Ru2PtPd (P4/mmm), on the lattice of Fe2PtPd / DFT-HSE06 / calculated E_gap: 0.0 eV
Ta₂W₂Nb (C2/m) / r²SCAN+SOC / calculated E_gap: 0.0 eV
MgAgZn₂Se₄ (I4̄2m) / DFT-HSE06 / calculated E_gap: 0.0 eV
Ba₂MnO₂Cl₂ (I4/mmm), lattice fixed to that of Sr₂MnO₂Cl₂ / DFT-HSE06 (remark: doubtful) / calculated E_gap: 0.7 eV
AgSn₃ (P4/mmm) / DFT-HSE06 / calculated E_gap: 0.0 eV
alpha-lithium boronitride, 10 GPa / SOGGA / calculated E_gap: 3.5 eV
Sr₃STe₂ (P3̄m1) / MGGAC / calculated E_gap: 2.5 eV
YIn₂ScN₄ (Pm), lattice fixed to that of YIn₂GaN₄ / DFT-r2SCAN / calculated E_gap: 1.4 eV
Al2S2IBr (Cm) / HSE06+D3 / calculated E_gap: 2.8 eV
MgLa₂Al (Fm3̄m) / WC / calculated E_gap: 0.0 eV
CaHfO3 (Imma) / v2-sregTM / calculated E_gap: 4.3 eV
CdPb₃Se₃Te (R3m) / DFT-HSE06 / calculated E_gap: 1.5 eV
Cu₂MnI₄ (I4̄2m) / DFT-HSE06 / calculated E_gap: 3.2 eV
LaTaNi₂Ge₂ (P3̄m1) / HSEsol+SOC / calculated E_gap: 0.0 eV
RbZn2BO3Cl2 (R32) / DFT-HSE06 / calculated E_gap: 5.5 eV; vs experiment: optical gap = 6.25 eV (UV absorption edge)
antiperovskite Ca3SnO (Pm-3m) / r²SCAN+D3(BJ) (remark: doubtful: the gap is so narrow that the bands may be crossed or inverted) / calculated E_gap: 0.1 eV